SnO2 in Fd-3m; PBE; calculated minimum direct band gap 1.619 eV; vs experimental value: SnO2 (P42/mnm): band gap = 3.7 eV (n-type)
CSi3O8 in Fmm2; PBE0@PBE; calculated band-gap energy 7.91 eV
MoP in P63/mmc, +3% biaxial strain in the (0001) plane; r2SCAN (remark: without LO-TO splitting); top zone-centre optical mode 437 cm⁻¹; vs experimental value: unstrained MoP (P-6m2): highest zone-centre phonon = 409 cm⁻¹ (single crystal, Raman at room temperature)
P, 2D form, -0.8% uniaxial strain along a shortest lattice vector; PBEsol; ionization potential 4.96 eV
graphite (C) in P63/mmc, +3% biaxial strain in the (0001) plane, other dimensions held; LDA (remark: doubtful); minimum optical phonon frequency ω_min at the Γ point (imaginary modes negative) -61.02 cm⁻¹
HgSn2ZnO4 in Imm2, at 3 GPa; r2SCAN+rVV10; a-axis lattice constant 5.294 Å; b 5.506 Å; lattice parameter c 8.376 Å; density ρ 7.718 g/cc; nearest-neighbor distance averaged over all atoms 2.081 Å; average distance from the Hg site to its 4 nearest neighbors 2.385 Å
BaAg2SnSe4 in I222; r2SCAN (remark: doubtful: it includes the strain energy of another functional's geometry); ΔE_f -0.87 eV/atom
NiAu2O4 in I41/a, +1% biaxial strain in the (001) plane, other dimensions held; PBE; nearest-neighbor distance averaged over all atoms 1.943 Å; shortest O–X distance (X in the first shell) 1.891 Å; distance from O to its farthest first-shell neighbor 2.086 Å
AlPTe4 in I222; PBEsol (remark: doubtful: it includes the strain energy of another functional's geometry); ΔE_f 0.04 eV/atom
Hf3TiO8 in Cmmm; rev-vdW-DF2+U (remark: doubtful: it includes the strain energy of another functional's geometry); ΔE relative to the Immm configuration -0.465 meV atom⁻¹
Tl2S, 2D form; PBEsol; average in-plane Young's modulus of the sheet 13.53 N/m
IrCoNi2Si4 in Pm, +3% biaxial strain in the (001) plane; BLYP; near-Fermi-level density of states (DOS, window half-width ≈ 0.2 eV) 0.383 states/eV per atom
In2GaAlN4 in P1, P1 order with 67% unlike pairs; PBEsol; density ρ 6.039 g/cc; nearest-neighbor distance averaged over all atoms 1.963 Å; a-axis lattice constant 6.651 Å; b 7.477 Å; lattice parameter c 7.480 Å
SiGe in Imm2, +2% biaxial strain in the (001) plane; SevenNet-0 (machine-learned potential) (remark: without LO-TO splitting); top zone-centre optical mode 380 cm⁻¹; vs experimental value: Si0.5Ge0.5 (diamond-type random alloy, Fd-3m): highest zone-centre phonon = 490 cm⁻¹ (film, 300 K, Raman scattering)
SnBeS2 in Cm; PBE+D3(BJ); static dielectric constant κ 16.2
GeSc2SeTe3 in R3m; rVV10; calculated band-gap energy 0.00 eV
KCl; GW (G0W0 from PBE); calculated band-gap energy 8.12 eV; vs experimental value: band gap = 8.5 eV (NaCl type)
cubic SnTiO3 in Pm-3m; PBEsol; G_H 93.12 GPa; E_Hill 240.5 GPa; elastic tensor component C11 321.8 GPa; elastic tensor component C12 127.6 GPa; elastic tensor component C44 90.54 GPa
BaSrTi2O6 in Fm-3m; HSE06; calculated minimum direct band gap 3.175 eV; vs experimental value: BaSrTi2O6 (alloy, Pm-3m): smallest direct gap = 3.96 eV (film, optical transmittance)
NiAs-type MnSe, +1% uniaxial strain along [1-100]; B3LYP; calculated band-gap energy 2.08 eV; vs experimental value: unstrained MnSe (NaCl type, Fm-3m): band gap = 2.5 eV
Pd2SeS3 in Pc, -0.8% biaxial strain in the (001) plane; rev-vdW-DF2; V/N 19.3 Å3/atom
Ga2Al3AsSb4 in Imm2; PBE+D3; V/N 28.4 Å3/atom
V4C3Si in P63/mmc; PET-MAD-S 1.6 (machine-learned potential) (remark: without LO-TO splitting); top zone-centre optical mode 705 cm⁻¹
FeCo2Pt in Cm, +1.5% uniaxial strain along [001], other dimensions held; PBE; nearest-neighbor distance averaged over all atoms 2.560 Å; shortest Co–X distance (X in the first shell) 2.530 Å; distance from Co to its farthest first-shell neighbor 2.774 Å